Simulation summary

crystal; symmetry; system; method; remark; result; lab value
orthorhombic LuNiO3; -; -; r2SCAN; -; magnetization M 0.20 μB/atom; -
CoNi3Al8; P4/mmm, no. 123; -; SevenNet-l3i5 (machine-learned potential); -; single-crystal elastic constant C44 27.16 GPa; -
θ-TaN; -; -; PBE; without LO-TO splitting; highest Γ-point phonon frequency 529 cm⁻¹; -
RbCdF3; Pm-3m, no. 221; -2.25% biaxial strain in the (110) plane; WC; -; "energy relative to the unstrained structure 5.670 meV per atom; average of the two in-plane principal stresses (tension taken as positive) -2.397 GPa"; -
CuO; P42/mmc, no. 131; -2.4% biaxial strain in the (001) plane; PBEsol; -; average volume per atom 10.4 Å³/atom; unstrained CuO (C2/c): volume 10.13 Å³/atom (diffraction)
GaAs; F-43m, no. 216; on the lattice of GaP; LDA; -; directionally averaged hole effective mass (harmonic mean) 0.140 mₑ; unstrained GaAs (zinc blende, F-43m): hole mass 0.5 m_e
WO3; P-421m, no. 113; -; PET-OMAD-S (machine-learned potential); -; average volume per atom 13.9 Å³/atom; WO3 (P21/c): volume 13.22 Å³/atom (diffraction)
ScTaB4; Pmmm; on the lattice of ScVB4; PBE; -; "mean nearest-neighbour distance 1.976 angstrom; mean Ta-site bond distance (CN = 12) 2.406 angstrom"; -
3C-SiC; -; -; PBE; -; "mass per unit volume 3.156 g/cm³; mean nearest-neighbour distance 1.899 angstrom; lattice parameter along the a axis 4.386 angstrom; shortest interatomic distance involving Si 1.899 angstrom"; density 3.21 g/cm³ (3C), a = 4.36 Å (β, cubic, 300 K)
FeCoPtNi; Pmmm, no. 47; +0.8% biaxial strain in the (010) plane; PET-OMat-S (machine-learned potential); -; average volume per atom 12.5 Å³/atom; -
AlB2N3; Fmm2; at 2 GPa; LDA; -; average volume per atom 9.2 Å³/atom; -
ilmenite CdTiO3; -; -2% biaxial strain in the (0001) plane; PBEsol; without LO-TO splitting; highest Γ-point phonon frequency 698 cm⁻¹; unstrained CdTiO3 (R-3): highest zone-centre phonon 694 cm⁻¹ (powder, Raman spectroscopy)
SnGe3Si2N8; Pm, no. 6; +1.5% biaxial strain in the (001) plane; LDA; -; calculated bandgap 2.35 eV; -
Ir3Ag2Cu; P3m1; on the lattice of Co3Ag2Cu; PBE; -; "mean nearest-neighbour distance 2.609 angstrom; mean Ir-site bond distance (CN = 12) 2.681 angstrom"; -
TmNi4P2; P42/mnm, no. 136; -; PBE; -; formation enthalpy -0.85 eV atom⁻¹; -
MgZnO2; P3m1; P3m1 order with 12% unlike pairs; rigid-ion Morse (force field); -; average volume per atom 11.8 Å³/atom; -
CuZn5O6; P3m1; -; vdW-DF-C09; doubtful; density of states N(E) averaged over approximately EF ± 0.4 eV 0.251 states/eV per atom; -
Bi2FeAlO6; R3, no. 146; +1.5% uniaxial strain along [0001]; PBEsol; not the ground state; average volume per atom 11.9 Å³/atom; -
WMoS2Te2; P3m1, no. 156; +1.5% biaxial strain in the (0001) plane, other dimensions held; PBE+D3(BJ); -; "energy relative to the unstrained structure 5.929 meV per atom; average of the two in-plane principal stresses (tension taken as positive) 3.107 GPa"; -
Ag4InBi; R3, no. 146; -; PET-OMat-S (machine-learned potential); -; softest optical mode frequency at q = 0 (negative if unstable) 12.21 cm⁻¹; -
Cd2HgF6; P-3m1, no. 164; +3% biaxial strain in the (0001) plane; r2SCAN; -; "energy relative to the unstrained structure 6.664 meV per atom; average of the two in-plane principal stresses (tension taken as positive) 2.779 GPa"; -
Cu6SeS5; P3m1, no. 156; +1.5% shear strain between [0001] and [1-100]; PBEsol; -; "mean nearest-neighbour distance 2.211 angstrom; smallest first-neighbour distance of sulfur 2.101 angstrom; maximum distance from S to its first-shell neighbors 2.319 angstrom"; -
CuMg4As3; P-6m2, no. 187; -; revPBE; -; formation enthalpy -0.22 eV atom⁻¹; -
Hf2CN; C2/m, no. 12; -; vdW-DF-cx; -; density of states N(E) averaged over approximately EF ± 0.2 eV 0.227 states/eV per atom; -
NaSb; F-43m, no. 216; -; r2SCAN+D4; doubtful: it includes the strain energy of another functional's geometry; total energy with respect to the P21/c structure 1046 meV per atom; -
Ru2CoCu; Pmmm, no. 47; -3% biaxial strain in the (001) plane; PBEsol; doubtful; average volume per atom 11.8 Å³/atom; -
VSTe; P3m1, no. 156; -; HSE06; -; maximum local spin moment 1.774 μB; -
Al2NAs; Pmn21; -; LDA; -; softest optical mode frequency at q = 0 (negative if unstable) 91.66 cm⁻¹; -
MoRh; R-3m; +1% biaxial strain in the (0001) plane; PBE; without LO-TO splitting; highest Γ-point phonon frequency 177 cm⁻¹; -
Pb2HfZrO6; I4mm, no. 107; -1% biaxial strain in the (110) plane; r2SCAN; -; "lattice parameter along the a axis 5.825 angstrom; c-axis lattice parameter 8.367 angstrom; mass per unit volume 9.127 g/cm³; mean nearest-neighbour distance 2.130 angstrom; smallest first-neighbour distance of hafnium 1.972 angstrom; maximum distance from Hf to its first-shell neighbors 2.189 angstrom"; -
Ag5CuSn6; P-3m1, no. 164; -0.5% biaxial strain in the (0001) plane; LDA; -; "density of states N(E) averaged over approximately EF ± 0.4 eV 0.335 states/eV per atom; average of the two in-plane principal stresses (tension taken as positive) -0.811 GPa"; -
SnSi4C5; R3m, no. 160; -; PBEsol; -; "lattice parameter along the a axis 3.175 angstrom; c-axis lattice parameter 39.19 angstrom; mass per unit volume 4.239 g/cm³; mean nearest-neighbour distance 1.903 angstrom; smallest first-neighbour distance of carbon 1.844 angstrom; maximum distance from C to its first-shell neighbors 2.051 angstrom"; -